Simulation summary

## w-BN, biaxially strained by -2.25% in the (0001) plane
PBE results
unit cell dimension a: 2.496 Å
unit-cell parameter c: 4.233 Å
ρ$_{calc}$: 3.609 g cm⁻³
mean nearest-neighbour distance: 1.537 Å
shortest B–X distance (X in the first shell): 1.537 Å
longest B–neighbour distance in the first coordination sphere: 1.582 Å
experiment: unstrained BN (wurtzite, P63mc): a = 2.55 Å (300 K), density = 3.48 g/cm³ (300 K)

## Al3InP4 in P-43m, +1% biaxial strain in the (001) plane, other dimensions held
GFN1-xTB (tight binding) results
lowest Γ-point phonon frequency excluding acoustic modes (imaginary reported as negative): 82.33 1/cm

## orthorhombic Sn$_{5}$S$_{4}$Se in Immm
MACE-MPA-0 (machine-learned potential) results
lowest Γ-point phonon frequency excluding acoustic modes (imaginary reported as negative): -80.20 1/cm

## hexagonal Sn$_{2}$SbCl in P$\bar{6}$m2
PBEsol results
Hill-averaged shear modulus G$_{H}$: 12.60 GPa
isotropic Young's modulus in the Voigt–Reuss–Hill (VRH) scheme: 34.25 GPa
C11: 54.73 GPa
C12: 31.48 GPa
C13: 35.99 GPa
C33: 47.29 GPa

## hexagonal NaO in P$\bar{6}$2m
PBEsol+D3(BJ) results
remark: doubtful: it includes the strain energy of another functional's geometry
E$_{form}$: -1.18 eV/atom
experiment: formation enthalpy = -504.6 kJ/mol for Na2O2 (298 K)

## orthorhombic Ba$_{2}$ZrGeO$_{6}$ in Amm2
PBEsol results
remark: without LO-TO splitting
ω$_{max}$(Γ): 714 1/cm

## SiGe5N8 in R-3m
PBEsol results
unit cell dimension a: 5.779 Å
unit-cell parameter c: 14.13 Å
ρ$_{calc}$: 6.133 g cm⁻³
mean nearest-neighbour distance: 1.913 Å
shortest Si–X distance (X in the first shell): 1.922 Å
longest Si–neighbour distance in the first coordination sphere: 1.922 Å

## rhombohedral In$_{2}$Al$_{5}$ in R$\bar{3}$m, [11$\bar{2}$0] axis strained uniaxially by +1.2%
PBE results
DOS near E$_{F}$ (about ±0.2 eV): 0.449 states/eV per atom
E$_{strain}$: -1.169 meV/atom
axial stress under uniaxial loading (tensile positive): 0.506 GPa

## CsH2SbO4 in P21
MACE-MPA-0 (machine-learned potential) results
lowest Γ-point phonon frequency excluding acoustic modes (imaginary reported as negative): 32.02 1/cm

## orthorhombic Rb$_{2}$MnSnO$_{3}$ in Pnma
PBE+U results
net spin moment: 0.00 μB per atom

## rutile GeO$_{2}$ in P4$_{2}$/mnm
PBEsol results
remark: without LO-TO splitting
ω$_{max}$(Γ): 817 1/cm
experiment: highest zone-centre phonon = 873 cm⁻¹ (rutile-type, 300 K, micro-Raman spectroscopy)

## Mg2In2O5 in P63/mmc, +2% biaxial strain in the (11-20) plane
PET-MAD-S 1.6 (machine-learned potential) results
volume per atom: 13.2 Å3/atom

## tetragonal HfCr$_{2}$N$_{3}$ in I4/mmm
PBE results
net spin moment: 0.90 μB per atom

## tetragonal Ba$_{2}$ZrTiO$_{6}$ in P4/mmm, biaxially strained by +2% in the (100) plane
PBE0 results
theoretical band gap E$_{g}$: 4.30 eV
experiment: unstrained Ba2ZrTiO6 (alloy, Pm-3m): band gap = 3.3 eV (diffuse reflectance)

## orthorhombic GeSi$_{2}$O$_{6}$ in C222
PW91 results
remark: doubtful
harmonic average of the effective mass of holes over crystal directions: 3.116 m_e

## Fe2Co in Fmmm
MEAM (force field) results
volume per atom: 11.5 Å3/atom

## tetragonal ScCu$_{2}$ in I4/mmm
PBEsol results
lowest Γ-point phonon frequency excluding acoustic modes (imaginary reported as negative): 163.8 1/cm

## orthorhombic W$_{3}$MoSe$_{8}$ in Pmm2, biaxially strained by +1.5% in the (010) plane
vdW-DF results
harmonic average of the effective mass of holes over crystal directions: 0.756 m_e

## NiAs-type MoN, biaxially strained by +1.5% in the (0001) plane
PBE results
volume per atom: 10.3 Å3/atom
experiment: unstrained MoN (P63mc): volume = 10.01 Å³/atom (diffraction)

## rhombohedral YAlO$_{3}$ in R32
MACE-MPA-0 (machine-learned potential) results
lowest Γ-point phonon frequency excluding acoustic modes (imaginary reported as negative): 115.9 1/cm

## orthorhombic HfZrTi$_{2}$S$_{8}$ in Pmm2
MACE-MPA-0+D3(BJ) (machine-learned potential) results
volume per atom: 21.4 Å3/atom

## tetragonal Fe$_{2}$Co$_{2}$PtNi in P4mm, biaxially strained by +2.4% in the (001) plane
PBE results
ε$_{⊥}$ (normal to the (001) plane): -3.346 %

## cubic Ca$_{2}$Ni$_{21}$B$_{6}$ in Fm$\bar{3}$m
PBE results
E$_{form}$: -0.24 eV/atom

## monoclinic PtPd$_{2}$NiSi$_{4}$ in Pm, biaxially strained by +2.4% in the (100) plane
PBE results
volume per atom: 14.9 Å3/atom